{"formula": "Sr₃O₂Se", "sg": "P3̄m1, no. 164", "xc": "WC", "mean atomic volume [A^3/atom]": 20.6}
{"formula": "SnSiGe₂", "sg": "P4̄m2, no. 115", "case": "(100) plane strained biaxially by -0.75%", "xc": "GFN1-xTB (tight binding)", "mean atomic volume [A^3/atom]": 25.0}
{"formula": "orthorhombic NiGe", "sg": "Pnma", "xc": "PET-MAD-S 1.6 (machine-learned potential)", "mean atomic volume [A^3/atom]": 13.3, "observed": "volume 13.40 Å³/atom (diffraction)"}
{"formula": "In₄PAs₃", "sg": "P3m1, no. 156", "xc": "PET-OMat-S (machine-learned potential)", "mean atomic volume [A^3/atom]": 28.9}
{"formula": "RbK₂Fe₂O₄", "sg": "Fdd2, no. 43", "xc": "PBE+U", "mean atomic volume [A^3/atom]": 17.4}
{"formula": "TaMo", "sg": "Cmmm, no. 65", "xc": "CHGNet 0.3.0 (machine-learned potential)", "mean atomic volume [A^3/atom]": 17.0}
{"formula": "Cr₃B₄", "sg": "Immm, no. 71", "case": "(100) plane strained biaxially by +1.5%", "xc": "optB86b-vdW", "mean atomic volume [A^3/atom]": 8.1, "observed": "unstrained Cr3B4 (Immm): volume 8.20 Å³/atom (diffraction)"}
{"formula": "Sn4Se5S3", "sg": "Cm", "case": "-1% uniaxial strain along [100]", "xc": "DFT-PBE", "mean atomic volume [A^3/atom]": 26.6}
{"formula": "Sn₂CTe₆", "sg": "C222, no. 21", "xc": "DFT-PBEsol", "mean atomic volume [A^3/atom]": 41.9}
{"formula": "AgCu₂Al", "sg": "P3m1, no. 156", "xc": "EAM (force field)", "mean atomic volume [A^3/atom]": 14.6}
{"formula": "TiTa2NbN4", "sg": "P2/m", "xc": "DFT-PBE", "mean atomic volume [A^3/atom]": 10.5}
{"formula": "SnPbSTe", "sg": "R3m, no. 160", "xc": "DFT-PBE", "mean atomic volume [A^3/atom]": 30.4}
{"formula": "Ba₂CeZrO₆", "sg": "P4/mmm, no. 123", "case": "[110] axis strained uniaxially by +2.4%", "xc": "SevenNet-0 (machine-learned potential)", "mean atomic volume [A^3/atom]": 16.8}
{"formula": "IrCuAl", "sg": "Fmmm, no. 69", "xc": "MACE-MPA-0 (machine-learned potential)", "mean atomic volume [A^3/atom]": 14.0}
{"formula": "Mg₂BrCl₃", "sg": "C2/m, no. 12", "xc": "PBE+D3(BJ)", "mean atomic volume [A^3/atom]": 23.4}
{"formula": "Ti₂CN", "sg": "R3̄m, no. 166", "case": "P = 10 GPa", "xc": "rev-vdW-DF2", "mean atomic volume [A^3/atom]": 9.4}
{"formula": "L10 PdMn", "xc": "DFT-PBEsol", "remark": "not the ground state", "mean atomic volume [A^3/atom]": 14.4, "observed": "volume 14.84 Å³/atom (diffraction)"}
{"formula": "GeSi₂C₃", "sg": "P3m1, no. 156", "xc": "DFT-PBE", "mean atomic volume [A^3/atom]": 11.4}
{"formula": "cubic Laves phase ThIr₂", "xc": "r²SCAN+rVV10", "mean atomic volume [A^3/atom]": 18.6, "observed": "volume 18.60 Å³/atom (diffraction)"}
{"formula": "Pb₅Se₂Te₃", "sg": "C2/m, no. 12", "case": "(001) plane strained biaxially by +1%", "xc": "DFT-PBEsol", "mean atomic volume [A^3/atom]": 31.9}
{"formula": "Ga₂TeSe", "sg": "P6₃mc, no. 186", "xc": "r²SCAN+D3(BJ)", "mean atomic volume [A^3/atom]": 27.4}
{"formula": "CaF2-type cobalt disilicide", "case": "(001) plane strained biaxially by -0.75%", "xc": "DFT-PBE", "mean atomic volume [A^3/atom]": 12.8, "observed": "unstrained CoSi2 (Fm-3m): volume 12.87 Å³/atom (diffraction)"}
{"formula": "MgZn₂PAs", "sg": "P3m1, no. 156", "xc": "DFT (LDA)", "mean atomic volume [A^3/atom]": 17.3}
{"formula": "ZrSiO4", "sg": "P2", "xc": "DFT-PBEsol", "mean atomic volume [A^3/atom]": 16.9, "observed": "ZrSiO4 (I41/amd): volume 10.93 Å³/atom (diffraction)"}
{"formula": "Al₂PAs", "sg": "R3m, no. 160", "case": "(112̄0) plane strained biaxially by -1.2%", "xc": "DFT-PBEsol", "mean atomic volume [A^3/atom]": 21.3}
{"formula": "TiSi₃O₈", "sg": "P3, no. 143", "xc": "DFT-PBE", "mean atomic volume [A^3/atom]": 18.0}
{"formula": "Na₂CdSn", "sg": "P6₃/mmc, no. 194", "xc": "DFT-PBEsol", "mean atomic volume [A^3/atom]": 26.6, "observed": "volume 27.25 Å³/atom (diffraction)"}
{"formula": "AgLiClBr", "sg": "P3m1, no. 156", "xc": "PBE+D3(BJ)", "mean atomic volume [A^3/atom]": 24.7}
{"formula": "MnAu₂", "sg": "I4/mmm, no. 139", "xc": "DFT (r2SCAN)", "mean atomic volume [A^3/atom]": 16.7}
{"formula": "KBiHf₂O₆", "sg": "Pmm2, no. 25", "xc": "PET-OMat-S (machine-learned potential)", "mean atomic volume [A^3/atom]": 14.3}
{"formula": "HgZnTe₂", "sg": "R3m, no. 160", "xc": "DFT-PBEsol", "mean atomic volume [A^3/atom]": 31.1}
{"formula": "Ni₃Ag₃Sn₂", "sg": "P4̄m2, no. 115", "case": "(110) plane strained biaxially by -1%", "xc": "DFT (LDA)", "mean atomic volume [A^3/atom]": 14.7}